DFT results

Task: estimate the r2SCAN result for Mo2Se3Te (space group Pm).
Answer: D(E) averaged from about 0.4 eV below to about 0.4 eV above E<sub>F</sub> 0.254 states/eV per atom

Q: What does PBEsol give for monoclinic ordered Y<sub>2</sub>Hf<sub>1.5</sub>Zr<sub>1.5</sub>O<sub>9</sub> (space group Cm) (pressure: 7.5 GPa)?
A: The hole conductivity effective mass (directional harmonic mean) is 1.225 mₑ.

Task: estimate the PBEsol+DMFT result for rhombohedral CaNi<sub>4</sub>O<sub>8</sub> (space group R-3m).
Answer: largest long-lived d-shell local moment in the paramagnetic state 1.768 μB and largest instantaneous d-shell magnetic moment 1.836 μB

Measurements on unstrained C14H24N2NiO15P4 (C2/c) find a volume of 9.56 Å³/atom (293 K, diffraction).
Task: estimate the r2SCAN+rVV10 result for C14H24N2NiO15P4 (space group C2/c) (-1% biaxial strain in the (001) plane).
Answer: volume per atom 9.1 Å3/atom

Q: What does r2SCAN give for hexagonal InAl<sub>2</sub>C (space group P6<sub>3</sub>/mmc) (pressure: 6 GPa)?
A: The D(E) averaged from about 0.2 eV below to about 0.2 eV above E<sub>F</sub> is 0.117 states/eV per atom.

Task: estimate the r2SCAN result for tetragonal VAl<sub>4</sub> (space group I4/m) (remark: without LO-TO splitting).
Answer: top zone-centre optical mode 371 cm^-1

Task: estimate the PET-OMat-S (machine-learned potential) result for Ta2NbN3 (space group P-6) (-0.75% biaxial strain in the (0001) plane).
Answer: E<sub>strained</sub> − E<sub>unstrained</sub> 2.691 meV/atom and mean biaxial stress (tension positive) -4.944 GPa

Task: estimate the r2SCAN result for hexagonal Mo<sub>3</sub>InO<sub>9</sub> (space group P6mm) ([0001] axis strained uniaxially by +2.4%).
Answer: total magnetic moment per atom 0.08 μ_B/atom

Task: estimate the HSE06 result for rhombohedral ZnCrF<sub>6</sub> (space group R-3).
Answer: E<sub>form</sub> -2.57 eV per atom

Q: What does HSE03 give for monoclinic Ag<sub>2</sub>CdSiS<sub>3</sub>Te (space group Cm)?
A: The theoretical band gap is 1.35 eV.

Q: What does PBEsol give for CuScSeTe (space group R3m) (-4.5% uniaxial strain along [11-20])?
A: The volume per atom is 26.0 Å3/atom.

Q: What does rev-vdW-DF2 give for tetragonal Mg<sub>2</sub>Ge<sub>5</sub>ZnO<sub>8</sub> (space group P4mm) (pressure: 2 GPa)?
A: The strong optical absorption onset E<sub>onset</sub> at 10 μm⁻¹ is 2.668 eV, the spectral reflectance at 589 nm is 23.78 %, the n(589 nm) is 2.880, the k (589 nm) is 0.244, the n(193 nm) is 1.912 and the k (193 nm) is 1.476.

Task: estimate the HSE12 result for cubic TaMo<sub>15</sub> (space group Pm-3m) (under biaxial strain of +1% in the (001) plane) (remark: doubtful).
Answer: E<sub>strained</sub> − E<sub>unstrained</sub> 5.419 meV/atom

Q: What does LDA give for monoclinic NbOBr<sub>2</sub>I (space group C2) (remark: doubtful: it includes the strain energy of another functional's geometry)?
A: The E<sub>form</sub> is -1.77 eV per atom.

Q: What does PET-OMat-S (machine-learned potential) give for orthorhombic MnAl<sub>2</sub>Ge (space group Cmcm) (under biaxial strain of -1.5% in the (010) plane)?
A: The volume per atom is 14.6 Å3/atom.

Task: estimate the PBEsol result for monoclinic InScGe<sub>2</sub>O<sub>7</sub> (space group C2/m) (67% unlike-species pairs, C2 ordering).
Answer: theoretical band gap 2.97 eV

Task: estimate the r2SCAN result for Rh4NiSi2 (space group R-3m).
Answer: bulk modulus 237 GPa

Q: What does HSE06 give for cubic FeCo<sub>2</sub>Zn (space group Fm-3m)?
A: The second-order elastic constant C<sub>44</sub> is 97.00 GPa, the largest local spin magnetic moment μ<sub>spin</sub> is 3.303 μB and the Poisson's ratio (Hill) is 0.259.

Task: estimate the r2SCAN result for orthorhombic Zr<sub>2</sub>MnCu (space group Immm) (under biaxial strain of -3% in the (001) plane).
Answer: volume per atom 16.2 Å3/atom

Q: What does r2SCAN give for tetragonal ZrFeSi (space group P4/nmm) (in the unit cell of LuFeSi)?
A: The second-order elastic constant C<sub>33</sub> is 181.2 GPa, the second-order elastic constant C<sub>44</sub> is 61.45 GPa, the Poisson's ratio (Hill) is 0.202, the longitudinal sound velocity v<sub>l</sub> (polycrystalline) is 5.947 km s⁻¹, the transverse wave speed c<sub>T</sub> in a polycrystalline solid is 3.634 km s⁻¹ and the elastic-constant Debye temperature T<sub>D</sub> is 469.4 K.

Task: estimate the r2SCAN result for C8H6N2O2Te4 (space group P-1).
Answer: D(E) averaged from about 0.4 eV below to about 0.4 eV above E<sub>F</sub> 0.088 states/eV per atom

Q: What does HSE06 give for monoclinic Hf<sub>5</sub>Ir (space group C2/m) (in the unit cell of Ta<sub>5</sub>Ir)?
A: The theoretical band gap is 0.00 eV.

Q: What does PBEsol give for tetragonal Fe<sub>6</sub>TlSn (space group P4/mmm) (in the unit cell of Fe<sub>6</sub>AlSn)?
A: The theoretical band gap is 0.00 eV.

Q: What does SOGGA11 give for ZrIr2SiGe (space group I4mm) (-1.5% uniaxial strain along [001])?
A: The volume per atom is 16.3 Å3/atom.

Task: estimate the HSE06 result for orthorhombic K<sub>2</sub>CdGeSe<sub>3</sub>S (space group Cmc2<sub>1</sub>).
Answer: theoretical band gap 3.00 eV

Task: estimate the PBEsol result for MoPt4 (space group I4/m).
Answer: E<sub>form</sub> -0.29 eV per atom

Q: What does GAM give for triclinic PdAlCl<sub>6</sub> (space group P-1) (remark: doubtful: it includes the strain energy of another functional's geometry)?
A: The E<sub>form</sub> is -0.63 eV per atom.

Q: What does PBEsol give for monoclinic ordered In<sub>0.75</sub>Al<sub>0.25</sub>N (space group Cm)?
A: The electron effective mass is 0.07 mₑ.

Q: What does MACE-MPA-0 (machine-learned potential) give for monoclinic ordered Zn<sub>0.2</sub>Cd<sub>0.2</sub>Hg<sub>0.6</sub>S<sub>0.4</sub>Te<sub>0.6</sub> (space group Pm) (under biaxial strain of -0.5% in the (001) plane)?
A: The volume per atom is 31.1 Å3/atom.

Q: What does OFR2 give for SiSbTe3 (space group P1)?
A: The D(E) averaged from about 0.4 eV below to about 0.4 eV above E<sub>F</sub> is 0.383 states/eV per atom.

Q: What does PBEsol give for monoclinic Ag<sub>2</sub>SiTe<sub>3</sub> (space group Cc) (remark: doubtful: the gap is so narrow that the bands may be inverted)?
A: The hole conductivity effective mass (directional harmonic mean) is 0.192 mₑ.

Q: What does PBEsol give for monoclinic Sr<sub>2</sub>LuBiO<sub>6</sub> (space group C2/m) (under biaxial strain of -0.8% in the (010) plane)?
A: The E<sub>strained</sub> − E<sub>unstrained</sub> is 1.776 meV/atom and the mean biaxial stress (tension positive) is -2.246 GPa.